{"formula": "NaB3O7H4", "sg": "C2/c", "xc": "r2SCAN meta-GGA", "G [GPa]": 17.7, "elastic modulus (E) [GPa]": 45.7, "Poisson's ratio ν": 0.29, "mass per unit volume [g cm⁻³]": 2.08, "bulk modulus of elasticity [GPa]": 32.8, "A^U": 1.9, "measured": "density = 2.03 g/cm³ (ameghinite, single crystal)"}
{"formula": "C26H39Cl2N2O4Sc", "sg": "C2", "xc": "r2SCAN+rVV10", "G [GPa]": 5.4, "elastic modulus (E) [GPa]": 14.0, "Poisson's ratio ν": 0.31, "mass per unit volume [g cm⁻³]": 1.45, "bulk modulus of elasticity [GPa]": 11.9, "A^U": 0.59}
{"formula": "Cu2ZnGeSe4", "sg": "I-4", "xc": "r2SCAN meta-GGA", "G [GPa]": 30.7, "elastic modulus (E) [GPa]": 80.0, "Poisson's ratio ν": 0.30, "mass per unit volume [g cm⁻³]": 5.54, "bulk modulus of elasticity [GPa]": 67.9, "A^U": 0.79, "measured": "Cu2ZnGeSe4 (tetragonal): density = 5.52 g/cm³ (calculated from X-ray cell)"}
{"formula": "Ag12ZnAl6", "sg": "R-3", "xc": "r2SCAN meta-GGA", "G [GPa]": 32.5, "elastic modulus (E) [GPa]": 88.6, "Poisson's ratio ν": 0.36, "mass per unit volume [g cm⁻³]": 8.11, "bulk modulus of elasticity [GPa]": 107, "A^U": 1.8}
{"formula": "iodosodalite (Al3Na4Si3O12I)", "xc": "r2SCAN meta-GGA", "G [GPa]": 30.7, "elastic modulus (E) [GPa]": 78.9, "Poisson's ratio ν": 0.28, "mass per unit volume [g cm⁻³]": 2.62, "bulk modulus of elasticity [GPa]": 60.9, "A^U": 0.19}
{"formula": "CsAl3Se8O21", "sg": "P-62c", "xc": "r2SCAN meta-GGA", "G [GPa]": 26.0, "elastic modulus (E) [GPa]": 64.0, "Poisson's ratio ν": 0.23, "mass per unit volume [g cm⁻³]": 3.97, "bulk modulus of elasticity [GPa]": 37.4, "A^U": 0.53}
{"formula": "SnMnSb2O8", "sg": "Cmmm", "xc": "r2SCAN+U", "G [GPa]": 88.1, "elastic modulus (E) [GPa]": 228, "Poisson's ratio ν": 0.29, "mass per unit volume [g cm⁻³]": 6.34, "bulk modulus of elasticity [GPa]": 178, "A^U": 1.7}
{"formula": "CrZnLa2O6", "sg": "P-1", "xc": "r2SCAN+U", "G [GPa]": 58.1, "elastic modulus (E) [GPa]": 156, "Poisson's ratio ν": 0.35, "mass per unit volume [g cm⁻³]": 6.84, "bulk modulus of elasticity [GPa]": 169, "A^U": 1.7}
{"formula": "VCaSbO6", "sg": "P-31c", "xc": "r2SCAN meta-GGA", "G [GPa]": 50.1, "elastic modulus (E) [GPa]": 131, "Poisson's ratio ν": 0.31, "mass per unit volume [g cm⁻³]": 4.52, "bulk modulus of elasticity [GPa]": 99.7, "A^U": 1.2}
{"formula": "Tl2CeS3", "sg": "C2/m", "xc": "r2SCAN+rVV10", "G [GPa]": 17.0, "elastic modulus (E) [GPa]": 44.8, "Poisson's ratio ν": 0.32, "mass per unit volume [g cm⁻³]": 6.50, "bulk modulus of elasticity [GPa]": 40.3, "A^U": 1.5}
{"formula": "CuCa6Sb2", "sg": "P-62m", "xc": "r2SCAN+rVV10", "G [GPa]": 25.4, "elastic modulus (E) [GPa]": 62.2, "Poisson's ratio ν": 0.22, "mass per unit volume [g cm⁻³]": 3.37, "bulk modulus of elasticity [GPa]": 37.4, "A^U": 0.08}
{"formula": "Ir2EuSi2", "sg": "I4/mmm", "xc": "r2SCAN meta-GGA", "G [GPa]": 106, "elastic modulus (E) [GPa]": 255, "Poisson's ratio ν": 0.21, "mass per unit volume [g cm⁻³]": 11.5, "bulk modulus of elasticity [GPa]": 140, "A^U": 0.25}
{"formula": "Pd2SrP4", "sg": "Fddd", "xc": "r2SCAN meta-GGA", "G [GPa]": 40.1, "elastic modulus (E) [GPa]": 106, "Poisson's ratio ν": 0.33, "mass per unit volume [g cm⁻³]": 5.32, "bulk modulus of elasticity [GPa]": 102, "A^U": 0.20}
{"formula": "Mg4Ir2SnSi", "sg": "P-6m2", "xc": "r2SCAN meta-GGA", "G [GPa]": 57.0, "elastic modulus (E) [GPa]": 146, "Poisson's ratio ν": 0.28, "mass per unit volume [g cm⁻³]": 7.25, "bulk modulus of elasticity [GPa]": 104, "A^U": 0.31}
{"formula": "MgFe2O4 (magnesium ferrite)", "sg": "Cmcm", "xc": "r2SCAN+U", "G [GPa]": 82.3, "elastic modulus (E) [GPa]": 216, "Poisson's ratio ν": 0.31, "mass per unit volume [g cm⁻³]": 4.86, "bulk modulus of elasticity [GPa]": 190, "A^U": 1.6, "measured": "MgFe2O4 (alloy, Fd-3m): shear modulus = 80.1 GPa (ultrasonics at 300 MPa), bulk modulus = 176.3 GPa (ultrasonics at 300 MPa); MgFe2O4 (cubic, Fd-3m): density = 4.52 g/cm³"}
{"formula": "AgGaGeTe4", "sg": "I-4", "xc": "r2SCAN+rVV10", "G [GPa]": 18.4, "elastic modulus (E) [GPa]": 46.8, "Poisson's ratio ν": 0.27, "mass per unit volume [g cm⁻³]": 5.86, "bulk modulus of elasticity [GPa]": 33.8, "A^U": 0.94}
{"formula": "CoNb3B7", "sg": "Cmcm", "xc": "r2SCAN meta-GGA", "G [GPa]": 195, "elastic modulus (E) [GPa]": 477, "Poisson's ratio ν": 0.23, "mass per unit volume [g cm⁻³]": 6.89, "bulk modulus of elasticity [GPa]": 289, "A^U": 0.01}
{"formula": "InAgGeSe4", "sg": "I-4", "xc": "r2SCAN+rVV10", "G [GPa]": 13.2, "elastic modulus (E) [GPa]": 34.8, "Poisson's ratio ν": 0.32, "mass per unit volume [g cm⁻³]": 5.31, "bulk modulus of elasticity [GPa]": 32.1, "A^U": 1.6}
{"formula": "FeCaP2O7", "sg": "P-1", "xc": "r2SCAN+U", "G [GPa]": 35.5, "elastic modulus (E) [GPa]": 92.5, "Poisson's ratio ν": 0.30, "mass per unit volume [g cm⁻³]": 3.31, "bulk modulus of elasticity [GPa]": 75.2, "A^U": 3.1}
{"formula": "V3As2O9", "sg": "P4bm", "xc": "r2SCAN+U+rVV10", "G [GPa]": 36.9, "elastic modulus (E) [GPa]": 91.3, "Poisson's ratio ν": 0.24, "mass per unit volume [g cm⁻³]": 4.34, "bulk modulus of elasticity [GPa]": 27.0, "A^U": 10}
{"formula": "Ca3Ni6Si2", "sg": "Im-3m", "xc": "r2SCAN meta-GGA", "G [GPa]": 59.5, "elastic modulus (E) [GPa]": 150, "Poisson's ratio ν": 0.26, "mass per unit volume [g cm⁻³]": 5.21, "bulk modulus of elasticity [GPa]": 105, "A^U": 0.22}
{"formula": "La2Ti2O5Se2", "sg": "C2/m", "xc": "r2SCAN meta-GGA", "G [GPa]": 37.8, "elastic modulus (E) [GPa]": 97.6, "Poisson's ratio ν": 0.29, "mass per unit volume [g cm⁻³]": 5.36, "bulk modulus of elasticity [GPa]": 76.9, "A^U": 2.7}
{"formula": "ordered Zr0.5Ti0.5CuSn2", "sg": "P4mm", "xc": "r2SCAN meta-GGA", "G [GPa]": 42.3, "elastic modulus (E) [GPa]": 111, "Poisson's ratio ν": 0.31, "mass per unit volume [g cm⁻³]": 7.95, "bulk modulus of elasticity [GPa]": 99.8, "A^U": 0.22}
{"formula": "Sn6NiCo", "sg": "C2/m", "xc": "r2SCAN meta-GGA", "G [GPa]": 40.6, "elastic modulus (E) [GPa]": 104, "Poisson's ratio ν": 0.28, "mass per unit volume [g cm⁻³]": 7.81, "bulk modulus of elasticity [GPa]": 79.2, "A^U": 0.31}